Computed values

| Compound | Space group | System | Functional | Atomic volume [Å^3/atom] | experimental value |
|---|---|---|---|---|---|
| Rh5PdTi2 | I4/mmm | - | BEEF-vdW | 14.5 | - |
| CdTe | P63/mmc | at 4 GPa | PET-MAD-S 1.6 (machine-learned potential) | 31.1 | CdTe (F-43m) at ambient pressure: volume = 34.01 Å³/atom (diffraction) |
| hexagonal Ge2Sb2Te5 | - | - | BEEF-vdW | 33.0 | - |
| ScPtAuCu | Pmmm | - | PET-OMat-S (machine-learned potential) | 16.3 | - |
| AlB4As5 | Imm2 | - | MACE-MPA-0 (machine-learned potential) | 15.4 | - |
| AlZnHf2 | Pmmm | - | r²SCAN+D3(BJ)-ATM+SOC | 17.9 | - |
| CdCu2GeSeS3 | P1 | - | r2SCAN | 20.7 | - |
| Ga2Fe | Fddd | - | PET-OMat-S (machine-learned potential) | 13.6 | - |